According to HSE, K2CrCl4 in I4/mmm has a calculated min. direct gap of 1.85 eV. At the r²SCAN level, LiCaUF8 in I-4 shows a calculated min. direct gap of 1.02 eV. According to r²SCAN, Cs4MgBi2 in R-3m has a calculated min. direct gap of 0.84 eV. According to HSE, NaCuC2O4 in P-1 has a calculated min. direct gap of 3.79 eV, a density of 2.41 g/cm^3 and an energy relative to competing phases of 93 meV atom⁻¹. At the HSE level, LiLuTeSe in R3m shows a calculated min. direct gap of 3.11 eV. According to GGA-PBE, Eu2AlTaO6 in Fm-3m has a calculated min. direct gap of 0.18 eV. At the GGA-PBE level, MgMnO3 in Pnma shows a calculated min. direct gap of 1.01 eV. At the r²SCAN+rVV10 level, Sc2InCl5F2 in C2/m shows a calculated min. direct gap of 2.60 eV. At the r²SCAN level, CsAs2F7 in C2/m shows a calculated min. direct gap of 4.98 eV. According to HSE, CsInSn2Te6 in P1 has a calculated min. direct gap of 1.52 eV. At the r²SCAN level, Tl2Hg3Se4 in C2/c shows a calculated min. direct gap of 1.63 eV. Measurements on it find an optical gap of 1.57 eV (at an unstated temperature). According to HSE, Ca3AlAs3 in Pnma has a calculated min. direct gap of 1.33 eV. According to HSE06+D3, Bi2Te2Se in R-3m has a calculated min. direct gap of 0.38 eV, a density of 8.18 g/cm^3 and an energy relative to competing phases of -11 meV atom⁻¹. Experimentally, it has a band gap of 0.29 eV (maximum of Bi2Te3-Bi2Se3 alloy series, near this composition) and a density of 8.08 g/cm³ (kawazulite, calculated from X-ray cell). At the HSE level, M-YTaO4 in C2/c shows a calculated min. direct gap of 5.91 eV, a density of 7.56 g/cm^3 and an energy relative to competing phases of 6 meV atom⁻¹. Experiment gives it an optical gap of 5.0 eV (single crystal, absorption edge from Tauc plots of polarized transmittance). Experiment gives YTaO4 (phase not stated) a density of 7.5 g/cm³ (Nb-activated phosphor). According to HSE, Rb2CuP in Cmcm has a calculated min. direct gap of 1.84 eV, a density of 3.70 g/cm^3 and an energy relative to competing phases of -22 meV atom⁻¹. At the r²SCANh level, MgSiN2 in Pmc21 shows a calculated min. direct gap of 4.71 eV, a density of 3.18 g/cm^3 and an energy relative to competing phases of 74 meV atom⁻¹. Experiment gives MgSiN2 (Pna21) a smallest direct gap of 6.35 eV (film, optical transmittance) and a density of 3.14 g/cm³ (ceramic, 300 K). According to HSE, TlCl in P63/mmc has a calculated min. direct gap of 2.81 eV. Experimentally, TlCl (CsCl structure, Pm-3m) has a smallest direct gap of 3.41 eV (4.2 K, X6+ to X6-). At the r²SCAN+U level, K2MnO4 in C2/m shows a calculated min. direct gap of 0.50 eV. According to HSE, PbIF in Pnma has a calculated min. direct gap of 3.82 eV. At the HSE level, Ba2LaNbO6 in P21/c shows a calculated min. direct gap of 4.72 eV, a density of 6.23 g/cm^3 and an energy relative to competing phases of 3 meV atom⁻¹. At the r²SCANh level, HgAsO3 in P-31m shows a calculated min. direct gap of 2.90 eV, a calculated band gap in the presence of spin-orbit coupling of 2.60 eV, a density of 6.92 g/cm^3 and an energy relative to competing phases of -28 meV atom⁻¹. At the r²SCAN level, Na4CuMn5O10 in P-1 shows a calculated min. direct gap of 1.01 eV. According to HSE, AgF in P63/mmc has a calculated min. direct gap of 2.08 eV. In the lab, AgF (Fm-3m) shows a smallest direct gap of 4.63 eV (single crystal, direct transition at zone centre). At the r²SCAN+U+rVV10 level, CrVSCl3 in C2/c shows a calculated min. direct gap of 0.47 eV.